Simulation summary

formula  symmetry  case  functional  remark  formation energy [eV/atom]  lab value
monoclinic Ag$_2$In$_2$SeS$_3$  No. 5  -  DFT-PBE  -  -0.43  -
monoclinic TaAsP  No. 12  -  PET-OMat-S (machine-learned potential)  -  -0.52  -
InGa3Se4  Cm  sheet, 1 layer  r2SCAN+D3(BJ)  -  -0.61  -
tetragonal nickel iridium germanide (NiIrGe)  No. 129  -  DFT-PBE  doubtful: it includes the strain energy of another functional's geometry  -0.13  -
tetragonal tin lead oxide (Sn$_2$PbO$_4$)  No. 135  -  DFT-PBE  doubtful: it includes the strain energy of another functional's geometry  -1.00  -
trigonal ordered Al$_{0.25}$In$_{0.75}$N  No. 156  -  RPBE  doubtful: it includes the strain energy of another functional's geometry  -0.05  -
10H-plumbous iodide  -  atomically thin sheet, 1-layer  r2SCAN+rVV10  doubtful: it includes the strain energy of another functional's geometry  -0.94  -
rhombohedral LaGaO3  R-3c  -  DFT-PBEsol  -  -2.78  -
rhombohedral Bi2SSeTe  R3m, no. 160  -  r2SCAN+D3(BJ)+SOC  doubtful: it includes the strain energy of another functional's geometry  -0.24  -
W$_3$Se$_5$S  -  atomically thin sheet  DFT (LDA)  doubtful: it includes the strain energy of another functional's geometry  -0.64  -
6H-zinc monosulfide  -  -  PET-OMat-S (machine-learned potential)  -  -0.82  ZnS (F-43m): formation enthalpy -206 kJ/mol (298 K, thermochemical tables)
rhombohedral LaNbN$_2$Cl$_2$  No. 160  -  optB88-vdW  doubtful: it includes the strain energy of another functional's geometry  -1.80  -
Pb2SnCd2S5  R3m  -  MACE-MPA-0 (machine-learned potential)  -  -0.49  -
rhombohedral scandium aluminum gallium oxide (Sc$_2$AlGaO$_6$)  No. 146  -  rSCAN  doubtful: it includes the strain energy of another functional's geometry  -3.28  -
monoclinic SnPt$_3$S$_2$Se$_6$  No. 10  -  PET-OMat-S (machine-learned potential)  doubtful: it includes the strain energy of another functional's geometry  -0.35  -
cubic lanthanum oxide fluoride  No. 216  -  SCAN  doubtful: it includes the strain energy of another functional's geometry  -4.20  LaOF (R-3m): formation enthalpy -1211 kJ/mol (powder, 298 K, oxide melt drop solution calorimetry)